Compound	Symmetry	Theory	Result	measured
Ti3Ta3Ge4	Amm2	DFT-r2SCAN	energy of formation -0.59 eV/atom	-
Y2Ag2Al	Immm	DFT-r2SCAN	plasma frequency 4.09 eV; rms Fermi velocity 4.61 ×10⁵ m/s; resistivity times mean free path 14.5 ×10⁻¹⁶ Ω m²; lowest plasma frequency 3.70 eV; highest plasma frequency 4.48 eV; resistivity times mean free path along best axis 12.6 ×10⁻¹⁶ Ω m²	-
Am4Cr3MgO12	P-1, no. 2	DFT-HSE06	calculated gap of one spin 4.54 eV	-
RbCrUO6	P21/c	r2SCAN+U shifted to the HSE06 gap	onset of direct absorption at 1 per μm 3.51 eV; calculated onset above band gap 0.00 eV; onset of direct absorption at 10 per μm 4.51 eV; direct absorption at 589 nm 0.00 per μm; efficiency of an ideal solar cell 0.5 μm thick by direct absorption 1.2 %	-
CCo2LaSn2Y	Cm, no. 8	DFT-r2SCAN	reflectance (450 nm) 44 %; reflectance (550 nm) 46 %; reflectance (633 nm) 48 %; reflectance (650 nm) 49 %	-
KRbTe2Tl2	P-3m1, no. 164	r2SCAN+rVV10	quadrupole coupling size (K) 2.55 MHz; highest NQR line (K) 1.28 MHz; field gradient Vzz (Tl) 9.55 ×10²¹ V/m²; field gradient's asymmetry (Tl) 0.00; field gradient Vzz (Te) -5.40 ×10²¹ V/m²; field gradient's asymmetry (Te) 0.00	-
Ta4CoRh	P4/mcc	DFT-r2SCAN	energy of formation -0.26 eV/atom	-
Hf2ZrSe6	C2/m	r2SCAN+rVV10	elastic constant (C44) 28.2 GPa; elastic constant (C55) 33.0 GPa; elastic constant (C66) 23.7 GPa; elastic constant (C15) 16.1 GPa; elastic constant (C25) 8.0 GPa; elastic constant (C35) 26.2 GPa	-
PtRh2Ru2	P-3m1, no. 164	DFT-r2SCAN	nearest neighbours (Ru–Ru) 2.60 Å; nearest neighbours (Ru–Rh) 2.63 Å; nearest neighbours (Pt–Pt) 2.71 Å	-
Cl6NbRb2	I4/mmm, no. 139	r2SCAN+rVV10	Neel temperature 7.5 K; mean field temperature 18 K; Curie Weiss temperature -16 K; magnon bandwidth 9.7 meV; fastest magnon speed 7.1 km/s	-
CrMn2NSn	P4/mmm, no. 123	DFT-r2SCAN	energy of formation -0.33 eV/atom	-
CdCl6NaPu	P-31c, no. 163	r2SCAN+U	energy above hull 27 meV/atom; density 3.92 g/cm³	-
Ag5AuBa8	I-4, no. 82	DFT-r2SCAN	shear modulus 5.4 GPa; Young's modulus 14.9 GPa; Poisson ratio 0.37; density 5.58 g/cm³; hydrostatic bulk modulus 19.3 GPa; universal anisotropy index 3.7	-
Mg(VO)2(PO4)2·4H2O	I4/m, no. 87	r2SCAN+U	elastic constant (C16) 0.7 GPa	-
Nb2OTe4Cl10	P-1	r2SCAN+rVV10 shifted to the HSE06 gap	refractive index at 589 nm (at 26° from b) 1.92; refractive index at 589 nm (at 37° from a) 2.46; refractive index at 589 nm (at 46° from c) 2.50	-
double perovskite LuO6RuSr2	-	DFT-r2SCAN	volume 13.3 Å³/atom	volume = 13.36 Å³/atom (diffraction)